## Ag8Al (I4/mmm)
r²SCAN results
formation energy: -0.01 eV/atom

## antifluorite Mg2C, ε_[111] = +2%, uniaxial
SCAN+rVV10 results
energy relative to the unstrained cell: 2.432 meV/atom
uniaxial stress, positive in tension: 2.887 GPa

## TiTaRe4 (F-43m, #216), cell parameters taken from TiTaCr4
WC results
density of states within about 0.2 eV of the Fermi level: 0.888 states/eV per atom

## CoFeAs (P4/nmm)
LDA results
density of states within about 0.2 eV of the Fermi level: 0.859 states/eV per atom
spin polarisation near the Fermi level: -66.82 %
largest spin moment on one atom: 2.040 μB

## C10H8Br2F2N2Pd (P-1, #2), external pressure of 0.5 GPa
r2SCAN+rVV10 results
remark: doubtful
hole mass (harmonic mean over directions): 2.782 m_e

## hexagonal Fe3Ge
GGA-PBEsol results
density of states within about 0.2 eV of the Fermi level: 0.718 states/eV per atom
spin polarisation near the Fermi level: -25.97 %
largest spin moment on one atom: 2.077 μB
experimental value: ordered moment = 2 μB (hexagonal kagome, Mn3Sn type, for Fe)

## NbCu2Al (P4/mmm)
r²SCAN results
density: 7.431 g/cm³
mean distance to the nearest neighbour: 2.579 Å
lattice constant a: 2.837 Å
lattice constant c: 6.857 Å
mean distance from the Cu site to its 12 nearest neighbours: 2.708 Å

## WNi4Al3 (I4/mmm, #139), ε_[001] = +2%, uniaxial
LDA results
density of states within about 0.2 eV of the Fermi level: 0.566 states/eV per atom

## Ba2CuB2O6 (R-3m, #166)
PBEsol+SOC results
density of states within about 0.4 eV of the Fermi level: 0.212 states/eV per atom
largest spin moment on one atom: 0.638 μB
largest orbital moment on one atom, in size: 0.093 μB

## In4Sn4Bi3Sb (P-43m), at 1.5 GPa
MS-B86bl results
remark: doubtful
density of states within about 0.4 eV of the Fermi level: 0.324 states/eV per atom

## Al7P6Sb (Cm, #8), ε_[010] = +0.75%, uniaxial
r²SCAN results
longest distance from P to its first shell of neighbours: 2.398 Å
mean transverse strain: -0.188 %

## SrFeBi2O6 (R3, #146), spin spiral, turn angle 120°
GGA-PBEsol results
mean distance to the nearest neighbour: 2.125 Å

## VHfCN (R3m, #160), ε_[1-100] = -0.75%, uniaxial
GGA-PBEsol results
density of states within about 0.2 eV of the Fermi level: 0.432 states/eV per atom
mean Fermi velocity: 4.135 10⁵ m/s
energy relative to the unstrained cell: 0.836 meV/atom
uniaxial stress, positive in tension: -3.459 GPa

## CrFe5Al2 (I4/mmm, #139), ε_[001] = -2.4%, uniaxial
MS1 results
computed band gap: 0.00 eV

## ZrTa4Mo (Amm2, #38), biaxially strained by -1.5% in the (010) plane
r²SCAN results
lattice constant a: 4.674 Å
lattice constant b: 3.351 Å
lattice constant c: 13.84 Å
density: 13.96 g/cm³
mean distance to the nearest neighbour: 2.783 Å
shortest distance from Ta to its first shell of neighbours: 2.756 Å

## Mo4Ag3 (Fmmm, #69)
GGA-PBEsol results
remark: without LO-TO splitting
highest zone-center phonon: 227 cm-1

## Ge4SiC (P3m1, #156), -3% (0001) biaxial strain, out-of-plane dimension fixed
HSE results
computed band gap: 0.00 eV

## SnGe3 (R3m), at 0.5 GPa
r²SCAN results
density of states within about 0.2 eV of the Fermi level: 0.033 states/eV per atom

## Sr4TiRuO8 (Cmmm, #65)
GGA-PBEsol results
magnetic moment: 0.14 μB/atom

## CuAgNiSn2 (P3m1, #156)
GGA-PBEsol results
volume: 17.3 Å³/atom

## Co3Ga (Pm-3m, #221), biaxially strained by -2% in the (001) plane
PBEsol+SOC results
computed band gap: 0.00 eV

## La2Pt8NiPd (P6/mmm), +1% biaxial strain in the (10-10) plane
GGA-PBEsol results
volume: 18.0 Å³/atom

## KYbBr3 (Pm-3m, #221)
HSE results
remark: doubtful: two programs disagree under PBEsol; 4f levels left out
computed band gap: 5.07 eV

## MgAg2Zn (P4/mmm, #123)
PET-OMAD-S (machine-learned potential) results
formation energy: -0.16 eV/atom